DFT results

formula, symmetry, system, experiment, method, remark, result
SnHgCu2Te4, I-42m, -, -, HSE06, -, calculated widest band gap in the vicinity of the Fermi level 0.450 eV; calculated HOMO-LUMO energy gap ΔEHL 0.450 eV
AlGaIn4N6, R3, "O substitutional on N (next to 4 In), substitution level 1/12", -, HSE06, -, calculated widest band gap in the vicinity of the Fermi level 0.895 eV; calculated HOMO-LUMO energy gap ΔEHL 0.000 eV
Fr4ClBr3, Pm-3m, "S substituting for Br, 1 in 12", -, HSE06, -, calculated widest band gap in the vicinity of the Fermi level 2.221 eV; calculated HOMO-LUMO energy gap ΔEHL 1.808 eV; cell spin magnetic moment 1 Bohr magnetons
Zn5Mg3Se4Te4, Pm, -, -, GW (G₀W₀@PBEsol), -, calculated widest band gap in the vicinity of the Fermi level 2.026 eV; calculated HOMO-LUMO energy gap ΔEHL 2.026 eV
SnHfS2Se2, C2/m, -, -, HISS, -, calculated widest band gap in the vicinity of the Fermi level 1.710 eV; calculated HOMO-LUMO energy gap ΔEHL 1.710 eV
ordered In0.25Al0.75Te, P63mc, "Si substitutional on Al (site 2 of 3), substitution level 1/18", -, HSE06+D3(BJ), doubtful, calculated widest band gap in the vicinity of the Fermi level 0.853 eV; cell spin magnetic moment 0.500 Bohr magnetons; largest single-site spin moment (m_max) 0.046 Bohr magnetons
tribarium silicate, I4/mcm, "Cr substitutional on Si, substitution level 1/4", -, HSE06, -, calculated widest band gap in the vicinity of the Fermi level 3.583 eV; calculated HOMO-LUMO energy gap ΔEHL 3.583 eV; cell spin magnetic moment 2 Bohr magnetons; largest single-site spin moment (m_max) 1.822 Bohr magnetons
hexagonal GaInO3, P63/mmc, "Re substitutional on Ga, with 12.5% rhenium", "undoped GaInO3 (β-Ga2O3 type, C2/m): band gap 3.3 eV (approximate)", revM06, -, calculated widest band gap in the vicinity of the Fermi level 1.810 eV
tetragonal scheelite bismuth vanadium tetraoxide, -, "S substitutional on O, with 6.25% sulfur", -, B3PW91, -, calculated widest band gap in the vicinity of the Fermi level 3.165 eV; calculated HOMO-LUMO energy gap ΔEHL 3.165 eV
chalcopyrite zinc tin diarsenide, -, -, "band gap 0.7 eV (polycrystal, thermal gap from Arrhenius slope of high-temperature conductivity)", HSE06, -, calculated widest band gap in the vicinity of the Fermi level 0.670 eV; calculated HOMO-LUMO energy gap ΔEHL 0.670 eV
Cd3BeTe4, P-43m, "Se substitutional on Te, substitution level 1/16", -, revM06, -, calculated widest band gap in the vicinity of the Fermi level 3.444 eV; calculated HOMO-LUMO energy gap ΔEHL 3.444 eV
BeO, Pm-3n, -, "BeO (wurtzite, P63mc): band gap 10.6 eV", PBEsol+D3, -, calculated widest band gap in the vicinity of the Fermi level 5.199 eV; calculated HOMO-LUMO energy gap ΔEHL 5.199 eV
Ga3P2As, Pm, -, -, PBEsol, -, calculated widest band gap in the vicinity of the Fermi level 1.250 eV; calculated HOMO-LUMO energy gap ΔEHL 1.250 eV
KInBr3, P-3, "Si substituting for In (site 2 of 2), 1 in 8", -, DD-RSH-CAM, -, calculated widest band gap in the vicinity of the Fermi level 2.191 eV; calculated HOMO-LUMO energy gap ΔEHL 1.819 eV; cell spin magnetic moment 1 Bohr magnetons; largest single-site spin moment (m_max) 0.315 Bohr magnetons
MnCaF6, R-3, "Cu substitutional on Ca, substitution level 1/4", -, HSE06, doubtful, calculated widest band gap in the vicinity of the Fermi level 3.598 eV
ZrHf4Se8Te2, -, "neutral Se vacancy (site 8 of 8) in a sheet, 30-atom host supercell", -, HSE06, -, calculated widest band gap in the vicinity of the Fermi level 0.533 eV; calculated HOMO-LUMO energy gap ΔEHL 0.000 eV